| compound | symmetry | case | theory | remark | result | observed |
|---|---|---|---|---|---|---|
| CoAgGaSb | Pmn21 | - | DFT-r2SCAN | - | N(E) within ~0.2 eV of E_F 0.548 states/eV per atom | - |
| O4ScTa | Cmc21, No. 36 | at 6 GPa | DFT-PBE | - | average volume per atom 12.2 Å³/atom | - |
| NZr | P63/mmc, No. 194 | -0.5% biaxial strain in the (11-20) plane | DFT-r2SCAN | - | N(E) within ~0.2 eV of E_F 0.259 states/eV per atom; strain energy 1.166 meV atom⁻¹; mean in-plane normal stress in the tension-positive convention -2.909 GPa | - |
| CuP2 | P21/c, No. 14 | +2.4% uniaxial strain along [010] | DFT-PBEsol | - | average volume per atom 15.7 Å³/atom | unstrained CuP2 (P21/c): volume 16.14 Å³/atom (diffraction) |
| Co4CuRu | C2/m, No. 12 | - | DFT-PBE | - | average volume per atom 11.6 Å³/atom | - |
| HfZr3Se8 | P-4m2 | - | DFT (LDA) | - | average volume per atom 22.6 Å³/atom | - |
| MoN | P63/mmc, No. 194 | -0.8% biaxial strain in the (0001) plane | DFT-r2SCAN | - | average volume per atom 9.9 Å³/atom | unstrained MoN (P63mc): volume 10.01 Å³/atom (diffraction) |
| O6Pb2RuTi | Fm-3m, No. 225 | on the lattice of Ba2TiRuO6 | DFT-PBE | - | density of states at the Fermi energy 0.261 states/eV per atom; spin polarisation near the Fermi level -99.85 %; maximum atom-resolved spin moment 1.076 Bohr magnetons | - |
| CsCl-type ErZn | - | -2% uniaxial strain along [110] | DFT-PBEsol | - | N(E) within ~0.2 eV of E_F 2.329 states/eV per atom; mean Fermi speed 1.232 10⁵ m/s; spin polarisation near the Fermi level -74.97 %; maximum atom-resolved spin moment 2.439 Bohr magnetons; strain energy 2.538 meV atom⁻¹; longitudinal stress in uniaxial tension (+) or compression (−) -1.897 GPa | - |
| AgF4Sc | R-3m, No. 166 | - | PW91 | - | average electron effective mass 0.66 m_e | - |
| C4Ge3Si7 | Cm, No. 8 | - | PBE+D3 | - | ΔE_f 0.21 eV/atom | - |
| C3Ta2V | I4/mmm, No. 139 | - | DFT-PBE | - | theoretical density 11.66 g/cm^3; mean NN distance 2.155 Å; a-axis lattice constant 3.109 Å; c lattice constant 13.23 Å; average V-site bond length (6 nearest neighbors) 2.193 Å | - |
| B6Co12Pr | R-3m, No. 166 | - | DFT-PBE | - | average volume per atom 10.1 Å³/atom | - |
| HfO9Sr3Ti2 | P4/mmm, No. 123 | +2.25% shear strain between [100] and [001] | MACE-MPA-0 (machine-learned potential) | - | stress in shear 2.147 GPa | - |
| CCu3Hg | Pm-3m, No. 221 | - | DFT-r2SCAN | - | N(E) within ~0.2 eV of E_F 0.275 states/eV per atom | - |
| Ca2AlBiO6 | Fm-3m | at 6 GPa | HSE06@PBE | - | calculated smallest valence-to-conduction band gap at the same k-point 2.796 eV | - |
| LuO3Y | P3m1, No. 156 | - | MACE-MPA-0 (machine-learned potential) | - | single-crystal elastic constant C44 83.51 GPa; Hill-averaged Poisson ratio 0.357; longitudinal acoustic velocity (polycrystalline average) 5.315 km s⁻¹; shear sound speed (polycrystalline) 2.506 km s⁻¹; θ_D from elastic constants 354.6 K | - |
| GaLaO3 | Imma, No. 74 | -1.5% uniaxial strain along [001] | PBE+D3 | - | average electron effective mass 0.39 m_e | - |
| PrRu2Si2 | I4/mmm, No. 139 | - | PBE+SOC | - | N(E) within ~0.2 eV of E_F 1.206 states/eV per atom; maximum atom-resolved spin moment 1.949 Bohr magnetons | ordered moment 2.7 μB (for Pr, 4.5 K, experimental value quoted from Mulders et al.) |
| VSnSe4 | P2/m | on the lattice of VSnS4 | PBE+D3(BJ) | - | net magnetization 0.13 Bohr magnetons per atom | - |
| Si4TaW | C2/m, No. 12 | +2.4% biaxial strain in the (010) plane, other dimensions held | rev-vdW-DF2 | - | N(E) within ~0.2 eV of E_F 0.268 states/eV per atom | - |
| Pt10PbSnSi2 | Pmmm | - | DFT-PBE | - | N(E) within ~0.4 eV of E_F 0.217 states/eV per atom | - |
| Co5NiPd | Cm, No. 8 | -1% biaxial strain in the (001) plane | DFT-PBE | - | longest Pd–X distance (X = first-shell neighbor) 2.621 Å; strain perpendicular to the (001) plane 1.129 % | - |
| PtS4Zr | P2/m, No. 10 | +1.6% biaxial strain in the (100) plane, other dimensions held | r2SCAN+D3(BJ)-ATM | - | strain energy 5.177 meV atom⁻¹; mean in-plane normal stress in the tension-positive convention 2.407 GPa | - |
| In4N5Y | I4/m, No. 87 | - | DFT-PBEsol | - | m_h* (harmonic average over directions) 0.555 m_e | - |
| alpha-Br3CsPb | - | - | DFT-PBEsol | - | average volume per atom 40.7 Å³/atom | volume 40.45 Å³/atom (diffraction) |
| hcp Re | P63/mmc, No. 194 | +3% biaxial strain in the (11-20) plane, other dimensions held | EAM (force field) | without LO-TO splitting | top zone-centre optical mode 226 cm^-1 | - |
| tetragonal CsO2 | I4/mmm | at 6 GPa | DFT (LDA) | - | average volume per atom 18.0 Å³/atom | CsO2 (I4/mmm) at ambient pressure: volume 24.55 Å³/atom (diffraction) |
| LiCuO2 | P3m1 | - | DFT-PBEsol | doubtful | ΔE (vs. C2/m phase) 166.3 meV atom⁻¹ | - |
| Pd2Pb | P63/mmc | - | DFT-PBE | - | theoretical density 12.01 g/cm^3; mean NN distance 2.879 Å; a-axis lattice constant 5.493 Å; c lattice constant 17.79 Å; average Pb-site bond length (16 nearest neighbors) 3.246 Å | - |
| CuPt-ordered GaInSb2 | - | at 4 GPa | DFT-r2SCAN | - | average volume per atom 29.8 Å³/atom | - |
| Mg3S2Se | P-3m1 | -2% biaxial strain in the (11-20) plane | DFT (LDA) | - | average volume per atom 17.3 Å³/atom | - |